Simulation summary

Zr3Ni3Sb4 (I-43d), at a pressure of 2.5 GPa / r²SCAN / unit-cell parameter a 9.037 Å / ρ_calc 8.432 g cm⁻³ / mean NN distance 2.594 Å / minimum distance from Zr to its nearest neighbors 2.767 Å / longest Zr–X distance (X = first-shell neighbor) 3.144 Å / volumetric strain -1.842 %; vs experiment: Zr3Ni3Sb4 (I-43d) at ambient pressure: a = 9.066 Å (Guinier powder X-ray diffraction)
V4Mn3Fe5 (P63/mmc) / GGA-PBE / unit-cell parameter a 4.600 Å / lattice parameter c 15.27 Å
CaTiCl5 (C2/c), +1.5% uniaxial strain along [001] / GGA-PBEsol / unit-cell parameter a 10.95 Å / cell length b 7.728 Å / lattice parameter c 9.391 Å / ρ_calc 2.435 g cm⁻³ / mean NN distance 2.428 Å / minimum distance from Ti to its nearest neighbors 2.338 Å
Tb3NiGe2 (Pnma) / GGA-PBE / unit-cell parameter a 11.44 Å / cell length b 4.177 Å / lattice parameter c 11.36 Å
TlAlH4 (I4/mcm), biaxially strained by +1.5% in the (001) plane / GGA-PBE / unit-cell parameter a 4.980 Å / lattice parameter c 12.02 Å / ρ_calc 5.246 g cm⁻³ / mean NN distance 1.920 Å / minimum distance from Al to its nearest neighbors 1.717 Å / longest Al–X distance (X = first-shell neighbor) 1.783 Å
ordered Ta0.5Nb0.5C (Cm), -0.5% uniaxial deformation along [001] / GGA-PBEsol / unit-cell parameter a 16.34 Å / cell length b 3.147 Å / lattice parameter c 5.414 Å / ρ_calc 11.29 g cm⁻³ / mean NN distance 2.211 Å / minimum distance from C to its nearest neighbors 2.204 Å
Rb2CdFeF6 (P4/mmm) / PBE+U / unit-cell parameter a 4.411 Å / lattice parameter c 8.653 Å
FeMnSSe (R3m) / GGA-PBEsol / unit-cell parameter a 3.482 Å / lattice parameter c 16.42 Å / ρ_calc 6.407 g cm⁻³ / mean NN distance 2.337 Å / minimum distance from Mn to its nearest neighbors 2.394 Å / longest Mn–X distance (X = first-shell neighbor) 2.596 Å